Calculated properties

formula	space group	case	functional	remark	result	expt.
WCO4	F-43m	at 1.5 GPa	PBE	-	volume 18.1 Å³ per atom	-
CuSeO4	No. 63	-	MACE-MPA-0 (machine-learned potential)	-	volume 13.0 Å³ per atom	-
GeSi3C3Sn	No. 8	(001) plane strained biaxially by +0.75%	PBEsol	-	volume 14.1 Å³ per atom	-
ordered Hf0.5Zr0.5N	No. 123	(001) plane strained biaxially by -1%	LDA	-	volume 11.1 Å³ per atom	-
InTaO2	No. 166	at 10 gigapascals	PBEsol	-	density of states within about 0.2 eV of the Fermi level 0.315 states/eV per atom; mean Fermi velocity 7.009 10⁵ m/s	-
HgZn3Se2Te2	Pmm2	-	PBEsol	-	elastic Debye temperature 206.6 K	-
Ni3Pd	Cmmm	at 16 GPa	WC	-	net moment 0.49 μB per atom	Ni0.75Pd0.25 (alloy, Fm-3m) at ambient pressure: saturation moment per atom = 0.59 μB
HfTi2Nb2N5	No. 160	ε_[11-20] = -2%, uniaxial	r2SCAN	-	density of states within about 0.2 eV of the Fermi level 0.365 states/eV per atom; energy relative to the unstrained cell 5.547 meV/atom; uniaxial stress, positive in tension -8.171 GPa	-
Ca2ZrTiO6	No. 99	-	MACE-MPA-0 (machine-learned potential)	doubtful: it relaxed to a cell whose proportions differ from the given one's by over 8%	volume 14.4 Å³ per atom	-
WMo2N3	No. 12	-	PBEsol	without LO-TO splitting	top optical phonon 632 cm⁻¹	-
In3Te2S	No. 164	(0001) plane strained biaxially by +0.75%	r2SCAN	-	strain normal to the (0001) plane -0.940 %	-
KLaHf2O6	No. 38	-	PBEsol	-	energy of formation -3.40 eV per atom	-
ZrGa2-type TiAl2	-	ε_[100] = +1.2%, uniaxial	PBE	-	density of states within about 0.2 eV of the Fermi level 0.460 states/eV per atom; energy relative to the unstrained cell 1.174 meV/atom; uniaxial stress, positive in tension 1.991 GPa	-
MgCdPCl	No. 25	-	PBE	without LO-TO splitting	top optical phonon 385 cm⁻¹	-
ordered GeS0.5Te0.5	No. 6	-	B3LYP	-	calculated band gap 1.15 eV	-
Fe2AsI	-	sheet	HSE06	doubtful: this k-mesh is coarse for a metal	work function 5.26 eV	-
ErCo6Ge6	P6/mmm	-	PBE	-	lattice constant a 5.090 Å; lattice constant c 7.834 Å	-
ordered Si0.5Ge2.5N4	No. 6	-	r2SCAN	doubtful: it includes the strain energy of another functional's geometry	energy of formation -0.34 eV per atom	-
LiZnPSe4	No. 82	-	HSE06	-	calculated band gap 2.58 eV	-
PbSnO2S	No. 123	-	LAK	-	energy of formation -1.16 eV per atom	-
elpasolite Cs2NaYF6	No. 225	-	PET-MAD-S 1.6+D3(BJ) (machine-learned potential)	-	volume 18.1 Å³ per atom	-
Sr2ZrRuO6	No. 123	-	SevenNet-l3i5 (machine-learned potential)	-	shear modulus (Hill average) 76.54 GPa; Young's modulus (Hill average) 199.1 GPa; elastic constant C11 270.7 GPa; elastic constant C12 153.2 GPa; elastic constant C13 90.58 GPa; elastic constant C33 291.5 GPa	-
ordered GaP0.75Sb0.25	No. 38	ε_[100] = +0.5%, uniaxial	PET-OMAD-S (machine-learned potential)	-	volume 22.1 Å³ per atom	-
InGa2AlO6	No. 146	(0001) plane strained biaxially by -0.75%	PBE	-	hole mass (harmonic mean over directions) 1.666 m_e; energy relative to the unstrained cell 1.793 meV/atom; mean in-plane stress, positive in tension -3.219 GPa	-